CsNaSe in P4/nmm was studied in r2SCAN, where its formation energy equals -1.32 eV/atom.
Within r²SCAN+D4, S<sub>3</sub>O<sub>4</sub>Br<sub>6</sub> in C2, no. 5 is found to have a formation energy of -0.40 eV/atom.
Sb<sub>2</sub>TeSe<sub>2</sub> in R-3m, no. 166 was studied in r²SCAN+D4, where its formation energy equals -0.23 eV/atom.
Within r2SCAN, Fe9Rh3Ir4 in Pm-3m is found to have a formation energy of -0.20 eV/atom.
Within PBE, KH<sub>4</sub>F<sub>5</sub> in I4<sub>1</sub>/a, no. 88 is found to have a formation energy of -1.91 eV/atom.
CeAuAl3 in I4mm was studied in r2SCAN, where its formation energy equals -0.68 eV/atom.
Within PBE, MnPCl<sub>8</sub> in I-4, no. 82 is found to have a formation energy of -0.79 eV/atom.
Within PBE, Re<sub>2</sub>EuB<sub>6</sub> in Cmmm, no. 65 is found to have a formation energy of -0.35 eV/atom.
NaPd4P2 in Cmmm was studied in PBEsol, where its formation energy equals -0.54 eV/atom.
Within r²SCAN+rVV10, AlNaGeSe<sub>4</sub> in I-4, no. 82 is found to have a formation energy of -0.82 eV/atom.
Within PBE, BOI in Pmn2<sub>1</sub>, no. 31 is found to have a formation energy of -1.33 eV/atom.
Within r²SCAN+U, MnAgSbBr<sub>6</sub> in Pnn2, no. 34 is found to have a formation energy of -0.79 eV/atom.
As measured, NH4HCO2 (Pc) has a formation enthalpy of -567.5 kJ/mol (quoted from a thermochemical compilation). Within r²SCAN+rVV10, NH4HCO2 in Pc is found to have a formation energy of -0.75 eV/atom.
GdYCu2Te4 in Cccm was studied in r2SCAN, where its formation energy equals -1.00 eV/atom.
ZrPt<sub>2</sub>F<sub>8</sub> in I422, no. 97 was studied in r2SCAN, where its formation energy equals -2.33 eV/atom.
FeBrF2 in P42/mnm was studied in r²SCAN+U, where its formation energy equals -1.91 eV/atom.
Al<sub>2</sub>AuLu in Cmcm, no. 63 was studied in r2SCAN, where its formation energy equals -0.68 eV/atom.
Ag5CuPt2O8 in P2/m was studied in r2SCAN, where its formation energy equals -0.42 eV/atom.
Within r2SCAN, CsCr3Sb5 in Amm2 is found to have a formation energy of -0.15 eV/atom.
Within r²SCANh, La2ScGaO6 in P21/c is found to have a formation energy of -3.43 eV/atom.
P<sub>4</sub>O<sub>6</sub>S<sub>4</sub> in I-4c2, no. 120 was studied in r²SCAN+D4, where its formation energy equals -1.35 eV/atom.
Within rev-vdW-DF2, S<sub>2</sub>O<sub>3</sub>Cl<sub>4</sub> in P1, no. 1 is found to have a formation energy of -0.66 eV/atom.
Ta<sub>2</sub>NiSe<sub>4</sub> in P3m1, no. 156 was studied in r²SCAN+rVV10, where its formation energy equals -0.74 eV/atom.
MoCrLiO<sub>4</sub> in C222<sub>1</sub>, no. 20 was studied in r²SCAN+U, where its formation energy equals -2.20 eV/atom.
Ba2Be3O4Te in P63/mmc was studied in PBE, where its formation energy equals -2.45 eV/atom.
Cu<sub>4</sub>KCsP<sub>2</sub> in R3m, no. 160 was studied in HSE06, where its formation energy equals -0.30 eV/atom.
Within r2SCAN, VMnCuO<sub>4</sub> in Imma, no. 74 is found to have a formation energy of -1.96 eV/atom.
PdK<sub>2</sub>As<sub>2</sub> in Cmcm, no. 63 was studied in r2SCAN, where its formation energy equals -0.63 eV/atom.
Experimentally, SbSeI (Pnma) has a formation enthalpy of -22.3 kcal/mol, or -0.322 eV/atom (vapour pressure measurement). SbSeI in Pnma was studied in r²SCAN+D4, where its formation energy equals -0.33 eV/atom.
Within r2SCAN, orthorhombic caesium dihydrogen arsenate is found to have a formation energy of -1.47 eV/atom.
Within r2SCAN, iridium(V) fluoride (IrF<sub>5</sub>) in Cmc2<sub>1</sub>, no. 36 is found to have a formation energy of -1.60 eV/atom.
Within r²SCAN+U, Fe<sub>3</sub>Mn<sub>4</sub>CaO<sub>12</sub> in Im-3, no. 204 is found to have a formation energy of -1.91 eV/atom.